Computed values

Compound & Symmetry & Case & Theory & Remark & top zone-centre optical mode [cm^-1] & expt. \\
\hline
Al4PN3 & P-43m & - & PBE & without LO-TO splitting & 561 & - \\
wurtzite GaN & P63mc & +2% uniaxial strain along [0001], other dimensions held & PBEsol & without LO-TO splitting & 652 & unstrained GaN (P63mc): highest zone-centre phonon 692 cm⁻¹ (300 K, inelastic x-ray scattering) \\
ScH2F & P4/mmm & - & PBE & without LO-TO splitting & 1463 & - \\
ordered In$_{0.5}$Al$_{0.5}$Sb & P3m1 & +1% equibiaxial strain in (0001), other strain components zero & PBEsol & without LO-TO splitting & 299 & - \\
ordered Ga$_{0.5}$Al$_{0.5}$Sb & Pmn2$_{1}$ & - & PBE & without LO-TO splitting & 313 & - \\
C15 Au$_{2}$Pb & - & +1% isotropic strain within the (001) plane & r2SCAN & without LO-TO splitting & 171 & - \\
TeSe$_{3}$ & P4/mmm & - & LDA & without LO-TO splitting & 173 & - \\
ScZnInO$_{4}$ & R3m & [11$\bar{2}$0] axis strained uniaxially by -0.8% & PBEsol & without LO-TO splitting & 629 & - \\
AgIn & C2/m & -3.6% biaxial strain in the (001) plane & PBEsol & without LO-TO splitting & 163 & - \\
TiGeSi2O8 & Imm2 & - & rigid-ion Morse (force field) & without LO-TO splitting & 1004 & - \\
CuSe & - & free-standing 2D crystal & SevenNet-l3i5 (machine-learned potential) & without LO-TO splitting & 240 & - \\
MoS$_{2}$ & - & free-standing 2D crystal, +2.4% equibiaxial in-plane strain & LDA & without LO-TO splitting & 467 & - \\
CsGeI$_{2}$Br & P4/mmm & - & PET-MAD-S 1.6 (machine-learned potential) & without LO-TO splitting & 66 & - \\
Ge$_{2}$Si & I$\bar{4}$m2 & -1% isotropic strain within the (001) plane & r2SCAN & without LO-TO splitting & 413 & - \\
CuAgCl$_{2}$ & P4/mmm & - & PBE & without LO-TO splitting & 199 & - \\
Sc$_{5}$In$_{2}$N$_{7}$ & C2/m & - & PET-OMat-S (machine-learned potential) & without LO-TO splitting & 591 & - \\